Simulation summary

crystal  symmetry  case  observed  theory  remark  result
rock-salt niobium(IV) carbide  -  -  -  OFR2  -  N(E) within ~0.2 eV of EF 0.368 states/eV per atom; Fermi velocity averaged over the Fermi surface 8.032 10⁵ m/s
HfZr₃STe₇  P3m1, trigonal  +1.6% (0001) biaxial strain, out-of-plane dimension fixed  -  r2SCAN+D3(BJ)  -  average distance from each atom to its closest neighbor 2.853 Å; minimum first-shell distance around Hf 2.885 Å; d_max from Hf to its first coordination shell 2.886 Å
In₂CN₂O₂  P6₃/mmc, hexagonal  -  -  DD-r2SCANH  -  calculated energy gap 3.99 eV
LaTiFe₂Ge₂  P-3m1, trigonal  -  -  SevenNet-l3i5 (machine-learned potential)  -  bulk modulus B0 100 GPa
MgCd₂Zn₄Te₇  R3m, rhombohedral  under an applied pressure of 1 GPa  -  HSE  -  calculated direct gap Eg,dir 1.852 eV
NiCu₂Mn₂O₆  R3, rhombohedral  -  -  HSE  -  magnetic moment 0.18 μ_B/atom
CaNiO₂  P4/mmm, tetragonal  -  -  GGA-PBEsol  -  atomic volume 11.1 Å³ per atom
Al4BN4As  R3m  -  -  HSE  -  N(E) within ~0.2 eV of EF 0.082 states/eV per atom
LaY₂Co₂B₂O₃  I4/mmm, tetragonal  (001) biaxial strain, ε = +0.5%  -  GGA-PBEsol  -  atomic volume 12.3 Å³ per atom
Hf₂Ti₄NiSb  Pm, monoclinic  (100) biaxial strain, ε = -0.8%  -  r²SCAN  -  atomic volume 17.4 Å³ per atom
Cd2ZnSSe2  Cmc21  -1.2% uniaxial strain along [100]  -  mBJ  -  calculated direct gap Eg,dir 2.337 eV
Hf₂Zr₂Se₇Te  Cm, monoclinic  under an applied pressure of 6 GPa  -  r2SCAN+D3(BJ)  -  atomic volume 23.0 Å³ per atom
WRh₃  Pm-3m, cubic  -  -  RPA@r2SCAN  -  total energy with respect to the P63/mmc structure 81.45 meV per atom
PtNb₂S₆  C2/m, monoclinic  under an applied pressure of 2 GPa  -  rev-vdW-DF2  -  N(E) within ~0.2 eV of EF 0.176 states/eV per atom
La₂FeTe  R-3m, rhombohedral  keeping the La₂GaTe lattice  -  GGA-PBEsol  -  N(E) within ~0.2 eV of EF 1.582 states/eV per atom; Fermi velocity averaged over the Fermi surface 1.969 10⁵ m/s; spin polarisation in the vicinity of the Fermi level -54.62 %; G_Hill 8.91 GPa; VRH Young's modulus 24.53 GPa; single-crystal elastic constant C11 52.58 GPa
Bi₂AlS₄Cl  C2/m, monoclinic  under an applied pressure of 1.5 GPa  -  HSE  -  calculated direct gap Eg,dir 2.679 eV
ZrTiPd2Cu2Al2  P-4m2  +2.25% uniaxial strain along [001], other dimensions held  -  TPSS  -  N(E) within ~0.2 eV of EF 0.470 states/eV per atom
C10H6I2N2O4  P-1  -  -  r2SCAN+D3(BJ)  -  ΔEf -0.26 eV/atom
Ag₂CdSiSTe₃  Cm, monoclinic  -  -  HSE  doubtful: it includes the strain energy of another functional's geometry  ΔEf -0.33 eV/atom
Be3Zn4S5Se2  R3m  -  -  GGA-PBEsol  -  effective mass of electrons 0.23 m_e
carbon dioxide (CO₂)  P2₁/c, monoclinic  -  CO2 (solid, Pa-3): refractive index 1.41 (at 589 nm)  GGA-PBEsol  -  min. optical phonon freq. at Γ (imag. as negative) -210.4 cm^-1; mean high-frequency relative permittivity 3.439; n_avg (long-wavelength limit, mean over directions) 1.855
SrLaGa₈  C2/m, monoclinic  -  -  r²SCAN  -  unit-cell edge length a 11.28 Å; unit-cell edge length b 4.462 Å; unit-cell parameter c 8.933 Å; mass density 6.306 g/cm³; average distance from each atom to its closest neighbor 2.711 Å; β (conventional cell) 113.3 deg
Pb₂Ti₂O₅  P4/mmm, tetragonal  -  -  r²SCAN  -  single-crystal elastic constant C33 95.58 GPa; single-crystal elastic constant C44 37.38 GPa; νH 0.293; polycrystalline P-wave velocity 4.856 km s⁻¹; polycrystalline transverse sound velocity 2.629 km s⁻¹; Debye temperature from elastic wave velocities 363.3 K
Mn₃Sn  P6₃/mmc, hexagonal  sheared by +3.6% between the [0001] and [1-100] axes  -  GGA-PBEsol  -  average distance from each atom to its closest neighbor 2.486 Å; minimum first-shell distance around Mn 2.421 Å; d_max from Mn to its first coordination shell 2.946 Å
Hf₄Fe₄Au₂Rh₂AlIn₃  Fmm2, orthorhombic  -  -  PET-OMat-S (machine-learned potential)  without LO-TO splitting  highest phonon wavenumber at q = 0 (without LO–TO splitting) 277 cm^-1
CCl3F3Si  C2/m  -  volume 21.24 Å³/atom (diffraction)  LDA  -  atomic volume 18.4 Å³ per atom
BaPdZn₃  Pm-3m, cubic  under an applied pressure of 6 GPa  -  GGA-PBEsol  -  atomic volume 21.1 Å³ per atom
Sr₂PtAuGa₁₂  I4/mmm, tetragonal  keeping the Sr₂PtAuAl₁₂ lattice  -  r2SCAN+SOC  -  N(E) within ~0.4 eV of EF 0.276 states/eV per atom
Cd3Zn5S4Se4  P3m1  -  -  HSE  -  calculated direct gap Eg,dir 1.785 eV
WV3O8  Cmmm  +1% biaxial strain in the (001) plane  -  PET-OMat-S (machine-learned potential)  -  ΔE vs. the undeformed cell 1.788 meV per atom; mean in-plane stress σ∥ (positive = tensile) 2.667 GPa
C₂H₆O₆  P2₁/c, monoclinic  under an applied pressure of 1.5 GPa  -  rVV10  -  min. optical phonon freq. at Γ (imag. as negative) 69.93 cm^-1
CoRuNi2Si4  P4mm  -  -  r²SCAN  doubtful: it includes the strain energy of another functional's geometry  ΔEf -0.42 eV/atom